DFT results

BeO (space group P42/mnm) by DFT-PBEsol → average volume per atom 7 Å3/atom; vs measured: volume = 6.97 Å³/atom (diffraction)
indium aluminum nitride InAl2N3 (space group #156), (0001)-plane biaxial strain: -3% by PET-MAD-S 1.6 (machine-learned potential) → average volume per atom 12 Å3/atom
TaNb intermetallic (space group #129) by DFT-PBEsol → average volume per atom 18 Å3/atom
antifluorite Li2Se (space group Fm-3m), at 2 GPa by PET-OMat-S+D3(BJ) (machine-learned potential) → average volume per atom 16 Å3/atom; vs measured: Li2Se (Fm-3m) at ambient pressure: volume = 18.05 Å³/atom (diffraction)